Formula	Symmetry	Case	Functional	Remark	net spin moment [μB per atom]	measured
cubic monostrontium ruthenate	-	-	WC	-	0.37	SrRuO3 (orthorhombic perovskite, Pnma): saturation moment per atom 0.32 μB (single crystal, magnetization)
VOS	Cmmm	at 8 GPa	r2SCAN meta-GGA	-	0.33	-
CuMnO2	P4/mmm, #123	at 4.5 GPa	DFT (PBE)	-	0.00	-
HfTi2WO8	Imm2	-	HSE06 hybrid DFT	doubtful: the run may have ended in a false, metastable or unconverged electronic or spin state	0.00	-